Computed values

Q: What does PBEsol give for rhombohedral LiScTeSe in R3m, no. 160?
A: The lattice parameter along the a axis is 4.446 angstrom, the cell length c is 19.79 angstrom, the density is 3.801 g/cc, the average nearest-neighbour interatomic distance is 2.628 angstrom, the mean Te–neighbor distance (4 nearest neighbors) is 2.658 angstrom and the mean Se–neighbor distance (4 nearest neighbors) is 2.635 angstrom.

Task: estimate the PBE result for a Bi$_{\mathrm{Si}}$ center (site 4 of 5) in trigonal Ge$_7$Si$_5$ in P3m1, no. 156 (1/15 substitution).
Answer: lattice parameter along the a axis 4.007 angstrom, cell length c 19.81 angstrom, average bond length at the dopant site (4 nearest neighbors) 2.733 angstrom and relative change in volume per atom 2.718 %

Task: estimate the PBE result for tetragonal ordered Mo$_{0.5}$W$_{0.5}$Si$_2$ in P4/nmm, no. 129.
Answer: lattice parameter along the a axis 3.227 angstrom, cell length c 15.75 angstrom, density 7.942 g/cc, average nearest-neighbour interatomic distance 2.608 angstrom and shortest interatomic distance 2.592 angstrom

Task: estimate the PBE result for a film, in (110) orientation, of Pd (roughly 8 angstroms thick).
Answer: lattice parameter along the a axis 2.789 angstrom, unit-cell parameter b 3.944 angstrom, average nearest-neighbour interatomic distance 2.712 angstrom and thickness between the outermost atoms 6.784 angstrom

Task: estimate the PBE result for monoclinic InGa$_5$PAs$_5$ in Cm, no. 8.
Answer: lattice parameter along the a axis 15.18 angstrom, unit-cell parameter b 4.072 angstrom and cell length c 9.746 angstrom

Q: What does PBEsol give for Ge substituting for Al (next to 9 Al and 3 Cu) in Cu4Al3 in R-3m (16.7% Ge)?
A: The lattice parameter along the a axis is 2.692 angstrom, the cell length c is 44.78 angstrom, the average bond length at the dopant site (12 nearest neighbors) is 2.747 angstrom and the relative change in volume per atom is 1.086 %.

Q: What does PBE give for trigonal SnGe$_{11}$ in P3m1, no. 156?
A: The lattice parameter along the a axis is 4.148 angstrom and the cell length c is 20.14 angstrom.

Task: estimate the PBEsol result for trigonal ordered Hf$_{1.5}$Zr$_{1.5}$O in P321, no. 150.
Answer: lattice parameter along the a axis 5.545 angstrom, cell length c 5.119 angstrom, density 10.25 g/cc, average nearest-neighbour interatomic distance 2.232 angstrom and mean Zr–neighbor distance (2 nearest neighbors) 2.261 angstrom

Task: estimate the r2SCAN result for a Sn$_{\mathrm{As}}$ center (next to 4 Ga) in tetragonal ordered Al$_{0.2}$Ga$_{0.8}$As in I$\bar{4}$, no. 82 (1/15 substitution).
Answer: lattice parameter along the a axis 9.038 angstrom, cell length c 5.676 angstrom, average bond length at the dopant site (4 nearest neighbors) 2.576 angstrom and relative change in volume per atom 1.791 %

Q: What does PBEsol give for a Ni$_{\mathrm{Co}}$ center (site 2 of 2) in hexagonal MgCo$_2$ in P6$_3$/mmc, no. 194 (1/24 substitution)?
A: The lattice parameter along the a axis is 4.745 angstrom, the cell length c is 7.759 angstrom, the average bond length at the dopant site (6 nearest neighbors) is 2.408 angstrom and the relative change in volume per atom is 0.018 %.

Q: What does PBEsol give for a C$_{\mathrm{N}}$ center (site 1 of 2) in hexagonal Ga$_3$N$_2$P in P6$_3$mc, no. 186 (25% C substitution)?
A: The lattice parameter along the a axis is 3.349 angstrom, the cell length c is 17.38 angstrom, the average bond length at the dopant site (4 nearest neighbors) is 1.989 angstrom and the relative change in volume per atom is 0.568 %.

Q: What does r2SCAN give for Sb substituting for Sn in SnSi9 in R3m (1 in 4)?
A: The lattice parameter along the a axis is 3.925 angstrom, the cell length c is 48.09 angstrom, the average bond length at the dopant site (4 nearest neighbors) is 2.561 angstrom and the relative change in volume per atom is -0.372 %.

Task: estimate the PBEsol result for orthorhombic ordered W$_{0.5}$Mo$_{0.5}$Ge$_2$ in Cmme, no. 67.
Answer: lattice parameter along the a axis 4.670 angstrom, unit-cell parameter b 8.189 angstrom, cell length c 9.340 angstrom, density 10.61 g/cc, average nearest-neighbour interatomic distance 2.670 angstrom and shortest interatomic distance 2.660 angstrom

Task: estimate the PBE result for trigonal ordered W$_{0.5}$Mo$_{0.5}$Al$_5$ in P312, no. 149.
Answer: lattice parameter along the a axis 4.912 angstrom and cell length c 8.885 angstrom

Q: What does PBE give for tetragonal ordered Hf$_{0.25}$Zr$_{0.5}$Ti$_{0.25}$O$_2$ in I$\bar{4}$, no. 82?
A: The lattice parameter along the a axis is 5.059 angstrom and the cell length c is 10.54 angstrom.

Q: What does rev-vdW-DF2 give for a Se$_{\mathrm{S}}$ center (next to 3 Sn) in orthorhombic ordered Sn$_{0.5}$Ge$_{0.5}$S in Pmn2$_1$, no. 31 (1/16 substitution)?
A: The lattice parameter along the a axis is 3.860 angstrom, the unit-cell parameter b is 10.93 angstrom, the cell length c is 4.348 angstrom, the average bond length at the dopant site (3 nearest neighbors) is 2.773 angstrom and the relative change in volume per atom is 0.745 %.

Q: What does PBE give for monoclinic ZrAl$_3$ in C2/m, no. 12?
A: The lattice parameter along the a axis is 5.675 angstrom, the unit-cell parameter b is 5.676 angstrom and the cell length c is 9.129 angstrom.

Q: What does PBEsol give for trigonal AuCdSn$_2$ in P$\bar{3}$m1, no. 164?
A: The lattice parameter along the a axis is 4.489 angstrom and the cell length c is 5.608 angstrom.

Task: estimate the r2SCAN result for a N$_{\mathrm{O}}$ center (4-fold site) in rhombohedral ordered Na$_{0.5}$Li$_{0.5}$NbO$_3$ in R3, no. 146 (1/24 substitution).
Answer: lattice parameter along the a axis 5.334 angstrom, cell length c 13.91 angstrom, average bond length at the dopant site (4 nearest neighbors) 2.204 angstrom and relative change in volume per atom 0.541 %

Task: estimate the PBE+D3(BJ) result for monoclinic ordered W$_{0.5}$Mo$_{0.5}$Te$_2$ in P2$_1$/m, no. 11.
Answer: lattice parameter along the a axis 6.292 angstrom, unit-cell parameter b 3.477 angstrom, cell length c 13.36 angstrom and lattice angle β of the conventional cell 93.61 deg

Task: estimate the PBE result for a two-dimensional crystal of B$_2$CS.
Answer: lattice parameter along the a axis 2.862 angstrom, average nearest-neighbour interatomic distance 1.708 angstrom, thickness between the outermost atoms 2.703 angstrom and mean S–neighbor distance (3 nearest neighbors) 1.891 angstrom

Q: What does PBEsol give for a Ga$_{\mathrm{Si}}$ center in tetragonal Cu$_2$ZnSiSe$_4$ in I$\bar{4}$, no. 82 (1/4 substitution)?
A: The lattice parameter along the a axis is 5.514 angstrom, the cell length c is 11.02 angstrom, the average bond length at the dopant site (4 nearest neighbors) is 2.413 angstrom and the relative change in volume per atom is 0.601 %.

Q: What does r2SCAN give for a Sn$_{\mathrm{Lu}}$ center (site 1 of 2) in hexagonal LuGaO$_3$ in P6$_3$cm, no. 185 (1/6 substitution)?
A: The lattice parameter along the a axis is 5.910 angstrom, the cell length c is 11.75 angstrom, the average bond length at the dopant site (7 nearest neighbors) is 2.254 angstrom and the relative change in volume per atom is 0.326 %.

Task: estimate the PBEsol result for an O$_{\mathrm{N}}$ center (next to 2 Hf and 4 Zr) in tetragonal ordered Hf$_{0.5}$Zr$_{0.5}$N in P4/mmm, no. 123 (1-in-16 doping, with +1% equibiaxial strain parallel to (001)).
Answer: lattice parameter along the a axis 3.232 angstrom, cell length c 4.514 angstrom, average bond length at the dopant site (6 nearest neighbors) 2.366 angstrom and relative change in volume per atom 0.154 %

Q: What does PBEsol give for tetragonal K$_2$MgCl$_4$ in I4/mmm, no. 139?
A: The lattice parameter along the a axis is 4.917 angstrom, the cell length c is 15.46 angstrom, the density is 2.171 g/cc, the average nearest-neighbour interatomic distance is 2.637 angstrom and the shortest interatomic distance is 2.459 angstrom.
When K2MgCl4 (I4/mmm) is measured, a = 4.94 Å (single crystal, single-crystal X-ray diffraction).

Q: What does r2SCAN give for a Ga$_{\mathrm{Mg}}$ center (4-fold site) in tetragonal Mg$_2$AlN$_2$I in I$\bar{4}$m2, no. 119 (1/10 substitution)?
A: The lattice parameter along the a axis is 3.916 angstrom, the cell length c is 11.45 angstrom, the average bond length at the dopant site (4 nearest neighbors) is 2.000 angstrom and the relative change in volume per atom is 0.136 %.

Q: What does PBE give for an O$_{\mathrm{F}}$ center in tetragonal CaCuF$_4$ in I4/mcm, no. 140 (1/16 substitution)?
A: The lattice parameter along the a axis is 5.483 angstrom, the cell length c is 10.40 angstrom, the average distance from the dopant site to its nearest neighbor is 1.826 angstrom and the relative change in volume per atom is -0.721 %.

Q: What does r2SCAN give for a Bi$_{\mathrm{Si}}$ center in tetragonal ordered Ge$_{0.8}$Si$_{0.2}$ in I$\bar{4}$m2, no. 119 (1/6 substitution)?
A: The lattice parameter along the a axis is 4.021 angstrom, the cell length c is 28.34 angstrom, the average bond length at the dopant site (4 nearest neighbors) is 2.722 angstrom and the relative change in volume per atom is 3.161 %.

Task: estimate the PBE+D3(BJ) result for a P$_{\mathrm{Se}}$ center (6-fold site) in rhombohedral Bi$_3$Se$_4$ in R$\bar{3}$m, no. 166 (25% P substitution).
Answer: lattice parameter along the a axis 4.119 angstrom, cell length c 38.63 angstrom, average bond length at the dopant site (6 nearest neighbors) 2.915 angstrom and relative change in volume per atom -4.590 %

Task: estimate the PBE result for monoclinic ordered CdSe$_{0.4}$Te$_{0.6}$ in Cm, no. 8.
Answer: lattice parameter along the a axis 15.15 angstrom, unit-cell parameter b 4.572 angstrom, cell length c 11.18 angstrom, density 5.444 g/cc, average nearest-neighbour interatomic distance 2.743 angstrom and lattice angle β of the conventional cell 119.7 deg

Q: What does PBEsol give for a Mg$_{\mathrm{Al}}$ center in tetragonal Ga$_2$AlN$_3$ in I$\bar{4}$m2, no. 119 (1/5 substitution)?
A: The lattice parameter along the a axis is 3.175 angstrom, the cell length c is 13.36 angstrom, the average bond length at the dopant site (4 nearest neighbors) is 2.050 angstrom and the relative change in volume per atom is 1.439 %.

Task: estimate the PBE result for orthorhombic TaC in Immm, no. 71.
Answer: lattice parameter along the a axis 3.165 angstrom, unit-cell parameter b 3.167 angstrom, cell length c 4.481 angstrom, density 14.27 g/cc, average nearest-neighbour interatomic distance 2.239 angstrom and mean Ta–neighbor distance (6 nearest neighbors) 2.239 angstrom
In experiments on TaC (cubic, Fm-3m), the density is 14.5 g/cm³ (293 K).